First-principles data

With r2SCAN+rVV10, we obtain for Cd2SeTe [R3m, rhombohedral] a min. optical phonon freq. at Γ (imag. as negative) of 28.34 cm^-1. With PET-OMAD-S (machine-learned potential), we obtain for the Co-Ag-Al compound CoAgAl [I4mm, tetragonal] (ε_[001] = +0.8%, uniaxial) a volume of 13 Å^3/atom. With PBE+D3(BJ), we obtain for cadmium chloride (CdCl2) [P-4m2, tetragonal] (remark: doubtful) a linear birefringence (e-ray index minus o-ray index) of -0.065. Calculations on TaV2Fe9 [P4/mmm] with PBE yield an enthalpy of formation of -0.1 eV atom⁻¹. Calculations on cadmium zinc tin oxide (CdZnSn2O6) [R3, rhombohedral] (ε_biax = -0.8% in the (0001) plane) with LDA yield a hole effective mass mh* harmonically averaged over directions of 2.544 m₀. With PBE, we obtain for vanadium manganese aluminum carbide (VMnAlC) [P-3m1, trigonal] (P3m1 ordering, 0% unlike pairs) a volume of 12 Å^3/atom. With PBEsol, we obtain for the Ru-Co-Al compound RuCoAl2 [P4/mmm, tetragonal] (in the RuRhAl2 lattice) a D(E) averaged from about 0.2 eV below to about 0.2 eV above EF of 0.620 states/eV per atom, a ⟨vF⟩ of 3.946 10⁵ m/s and a max. atomic spin moment ms of 0.000 μB. With MACE-MPA-0 (machine-learned potential), we obtain for SnSiC2 [P3m1, trigonal] a bulk modulus of 116 GPa. Calculations on hafnium platinum silicide (HfPtSi) [F-43m, cubic] (ε_[001] = +2%, uniaxial) with PBE yield a volume of 19 Å^3/atom. As measured, unstrained HfPtSi (Pnma) has a volume of 15.91 Å³/atom (diffraction). With LDA, we obtain for NaBH8O7 [P-1, triclinic] (remark: doubtful: it includes the strain energy of another functional's geometry) an enthalpy of formation of -1.5 eV atom⁻¹. In experiments on NaBH8O7 (P-1), the formation enthalpy is -2114.2 kJ/mol, or -1.289 eV/atom (298 K). With PBE, we obtain for In2GaSbAs2 [P3m1, trigonal] (ε_[0001] = -0.8%, uniaxial) a D(E) averaged from about 0.2 eV below to about 0.2 eV above EF of 0.068 states/eV per atom. With PW91, we obtain for Li3Zn [Fm-3m] (on the lattice of Li3Au) a C44 of 22.88 GPa and a Poisson's ratio (Hill) of 0.346. With LDA, we obtain for NiAs-type CrTe (ε_biax = -2% in the (0001) plane) a D(E) averaged from about 0.2 eV below to about 0.2 eV above EF of 0.710 states/eV per atom, a ⟨vF⟩ of 3.689 10⁵ m/s, a spin polarization around the Fermi energy of 38.24 % and a max. atomic spin moment ms of 3.572 μB. As measured, unstrained CrTe (NiAs type, P63/mmc) has an ordered moment of 2.45 μB (for Cr). With PBE, we obtain for Te2V2O9 [Fdd2] (+2% biaxial strain in the (001) plane) (remark: doubtful) a hole effective mass mh* harmonically averaged over directions of 2.980 m₀. With PBEsol, we obtain for tantalum niobium phosphide (Ta2NbP3) [P3m1, trigonal] a D(E) averaged from about 0.4 eV below to about 0.4 eV above EF of 0.610 states/eV per atom. With SevenNet-l3i5 (machine-learned potential), we obtain for lanthanum titanium aluminum oxide (LaTiAl2O6) [P4/mmm, tetragonal] a C11 of 279.6 GPa, a C12 of 192.9 GPa, a C13 of 126.4 GPa, a C33 of 318.7 GPa and a C44 of -134.6 GPa. Calculations on AuBiTe2 [P3m1] with SevenNet-0 (machine-learned potential) yield an enthalpy of formation of -0.1 eV atom⁻¹. With PBE+D3(BJ), we obtain for tungsten selenide (WSe3) [P4/ncc, tetragonal] (ε_biax = -2% in the (001) plane) a cell parameter a of 6.078 Å, a c lattice constant of 11.95 Å, a crystal density of 6.330 g/cm³, an average nearest-neighbour interatomic distance of 2.343 Å, a shortest bond length from W to its first coordination sphere of 2.252 Å and a distance from tungsten to the furthest atom in its first coordination sphere of 2.435 Å. Calculations on cubic HfO2 with MS2 yield a volume of 11 Å^3/atom. As measured, it has a volume of 11.15 Å³/atom (diffraction). Calculations on the Ti-Nb-Co compound TiNbCo4 [Pmma, orthorhombic] with LDA yield a D(E) averaged from about 0.4 eV below to about 0.4 eV above EF of 1.445 states/eV per atom and a max. atomic spin moment ms of 0.000 μB. Calculations on titanium platinum selenide (TiPtSe4) [P2/m, monoclinic] with optB88-vdW (remark: doubtful) yield a D(E) averaged from about 0.2 eV below to about 0.2 eV above EF of 0.251 states/eV per atom. With PET-OMat-S (machine-learned potential), we obtain for Y3Sc2GaN6 [P3m1] a volume of 13 Å^3/atom. With PBE, we obtain for ScInAl2N4 [I-4] a min. optical phonon freq. at Γ (imag. as negative) of 184.6 cm^-1, an average electronic part of the relative permittivity of 6.012, a static refractive index n(0) averaged over directions of 2.452 and a linear birefringence (e-ray index minus o-ray index) of -0.058. Calculations on HfZrSe4 [P-3m1] (-1% biaxial strain in the (0001) plane) with PET-OMAD-S+D3(BJ) (machine-learned potential) (remark: without LO-TO splitting) yield a highest optical phonon frequency at Γ of 276 cm^-1. Calculations on vanadium titanium silicide (VTi3Si4) [Pmmm, orthorhombic] with r2SCAN yield a theoretical bandgap of 0.0 eV. Calculations on aluminum gallium nitride (Al2GaN3) [P3m1, trigonal] with PBEsol yield an enthalpy of formation of -1.2 eV atom⁻¹. With MACE-MPA-0 (machine-learned potential), we obtain for gallium tin oxide (Ga4SnO8) [C2/m, monoclinic] ((100)-plane biaxial strain: +4.5%, cell clamped out of plane) an E(ε) − E(0) of 52.41 meV atom⁻¹ and a mean in-plane stress (negative in compression) of 14.09 GPa. Calculations on AuGaAsCl [I212121, orthorhombic] with MACE-MPA-0 (machine-learned potential) yield a volume of 29 Å^3/atom. With rev-vdW-DF2, we obtain for a sheet of GeSSe (on the lattice of SnSSe) a theoretical minimum vertical band gap of 0.671 eV. With PBEsol, we obtain for indium gallium aluminum selenide (In2GaAlSe6) [R3, rhombohedral] (remark: doubtful) a D(E) averaged from about 0.2 eV below to about 0.2 eV above EF of 0.014 states/eV per atom. Calculations on iridium zinc boride (Ir2ZnB2) [I4/mmm, tetragonal] with PET-OMAD-S+D3(BJ) (machine-learned potential) yield a volume of 11 Å^3/atom. Measurements on it find a volume of 11.08 Å³/atom (diffraction). With PBE+D3(BJ), we obtain for Al2NP [R3m] a cell parameter a of 3.444 Å, a c lattice constant of 17.35 Å, a crystal density of 2.764 g/cm³, an average nearest-neighbour interatomic distance of 2.024 Å, a shortest bond length from Al to its first coordination sphere of 1.899 Å and a distance from aluminum to the furthest atom in its first coordination sphere of 2.054 Å.